Calculated properties

rock-salt SnSe (space group Fm-3m)
functional: PET-MAD-S 1.6 (machine-learned potential)
incompressibility: 50 GPa
lab value: SnSe (alpha-SnSe, GeS type, orthorhombic Pnma): bulk modulus = 31.1 GPa (synchrotron powder XRD in DAC)

InP, (110) film, about 12 Å thick, with Sb for the outermost P
functional: LDA
VBM depth below vacuum: 4.42 eV

Pb3ZrTi2O9 (space group P4mm), neutral missing titanium atom (site 2 of 2), relative to the pure elements, supercell of 30 atoms
functional: LDA
remark: doubtful: it includes the strain energy of another functional's geometry
E_form: 12.21 eV

Lu3TaO7 (space group C2221)
functional: PBEsol
lattice parameter a: 7.419 angstrom
lattice constant b: 10.30 angstrom
c-axis lattice parameter: 7.296 angstrom
density: 9.739 g/cm³
mean nearest-neighbour (NN) spacing: 2.074 angstrom
average distance from Lu to its 6 nearest neighbors: 2.273 angstrom